Compound, Symmetry, Case, Theory, Remark, Result, experimental value
LiCu₃, "Pm-3m, #221", -, HSE06, -, energy of formation 0.0 eV/atom, -
CuBiW₂O₈, "P1, #1", "biaxial ε_∥ = +0.5%, (001) plane", r²SCAN, -, volume 13 Å³/atom, unstrained CuBiW2O8 (P1): volume = 13.12 Å³/atom (diffraction)
CaZn₄Si₃, "P4/mmm, #123", -, optB88-vdW, -, volume 18 Å³/atom, -
Sc₄Al₃N₇, "R3m, #160", -, r²SCAN, -, hole mass (harmonic mean over directions) 0.462 m_e, -
CaPd₂P₄, "I4/mmm, #139", fixed BaPd₂P₄ cell, PBEsol, -, lowest optical phonon at the zone centre (negative if imaginary) 24.30 cm⁻¹, -
Sr₂Ir₂InSi, "P4mm, #99", -, HSE06, -, density of states within about 0.4 eV of the Fermi level 0.380 states/eV per atom, -
Sc₅InN₆, "P-3m1, #164", -, PBEsol, -, elastic constant C33 411.8 GPa; elastic constant C44 126.7 GPa; Poisson's ratio (Hill average) 0.220; longitudinal speed of sound in a polycrystal 8.814 km/s; transverse speed of sound in a polycrystal 5.280 km/s; elastic Debye temperature 772.3 K, -
ordered Si₀.₅Ge₀.₅, "C2/m, #12", -, HSE06, -, calculated band gap 1.1 eV, "Si0.5Ge0.5 (alloy, amorphous): optical gap = 1.45 eV (film, hydrogenated a-Si,Ge:H, about 50 at.% Ge, glow discharge, Tauc plot)"
cadmium(II) telluride, "P3m1, #156", -, Stillinger-Weber (force field), -, volume 34 Å³/atom, CdTe (F-43m): volume = 34.01 Å³/atom (diffraction)
ordered AlAs₀.₅Sb₀.₅, "Pmm2, #25", -, PBEsol, without LO-TO splitting, top optical phonon 358 cm-1, -
Ru2ZrN, Cmmm, -, MACE-MPA-0 (machine-learned potential), -, energy of formation -0.3 eV/atom, -
CdHgZn₂Se₄, "P3m1, #156", sheared by +4.5% between the [11-20] and [1-100] axes, r2SCAN+D3(BJ)+SOC, -, energy relative to the unstrained cell 2.910 meV/atom; shear stress 0.817 GPa, -
NaBeAs, P-6m2, -, PBEsol, -, hole mass (harmonic mean over directions) 0.516 m_e; shear modulus (Hill average) 29.22 GPa; Young's modulus (Hill average) 72.46 GPa; elastic constant C11 157.9 GPa; elastic constant C12 37.02 GPa, -
ordered Hg₀.₆Zn₀.₄Te, "I-4m2, #119", uniaxial [001] strain of -2.4%, BEEF-vdW, -, "energy relative to the unstrained cell 1.490 meV/atom; uniaxial stress, positive in tension -0.550 GPa", -
CaAu₂GaAl, "I-4m2, #119", -, r²SCAN, -, energy of formation -0.6 eV/atom, -
CdGaSbSe, "R3m, #160", -, r²SCAN, -, volume 29 Å³/atom, -
WTaPd₄, "P4/mmm, #123", -, SOGGA, -, density of states within about 0.2 eV of the Fermi level 0.724 states/eV per atom, -
MgAu₂Se₄, "I4₁/a, #88", -, r2SCAN50, -, calculated band gap 2.5 eV, -
Ti4N2PAs, P-6m2, -, MACE-MPA-0 (machine-learned potential), -, energy of formation -1.4 eV/atom, -
Cs₅AgCl₄, "I4/mmm, #139", -, PBEsol, -, lowest optical phonon at the zone centre (negative if imaginary) 15.57 cm⁻¹, -
YRh₂Ga₂, "Fmmm, #69", -, r²SCAN, -, volume 18 Å³/atom, -
HfNbAg, "P4/nmm, #129", -, PBEsol, -, volume 18 Å³/atom, -
K₂PbSnBi₂, "P3m1, #156", -, LDA, without LO-TO splitting, top optical phonon 154 cm-1, -
Au3P2, P-4m2, -, r²SCAN, -, density 11.91 g/cm³; mean distance to the nearest neighbour 2.557 Å; lattice constant a 3.738 Å; lattice constant c 6.515 Å; mean distance from the Au site to its first shell of neighbours 2.636 Å, -
germanium monophosphide, "P-6m2, #187", -, PBEsol+D3(BJ), -, volume 16 Å³/atom, "GeP (C2/m): volume = 20.75 Å³/atom (90 K, diffraction)"
AuIrTe₂, "R-3m, #166", -, PBEsol, -, lowest optical phonon at the zone centre (negative if imaginary) 53.49 cm⁻¹, -
H₈PNF₂, "F-43m, #216", -, r²SCAN, -, energy of formation -0.7 eV/atom, -
Ti₃Ni₃GeSi₂, "P-62m, #189", -, PET-OMat-S (machine-learned potential), -, volume 13 Å³/atom, -
LaPb₃, "R-3m, #166", -, HSE06, -, calculated band gap 0.0 eV, "LaPb3 (Pm-3m): band gap = 0 eV (a metal, no gap)"
In₂AlAs₃, "C222₁, #20", -, HSE06, -, calculated smallest direct gap 1.146 eV, -
PdNiO₂, "R-3m, #166", -, PET-OMat-S (machine-learned potential), without LO-TO splitting, top optical phonon 625 cm-1, -
HgCd₂Zn₃Te₆, "P3m1, #156", -, HSE06, without LO-TO splitting, top optical phonon 189 cm-1, -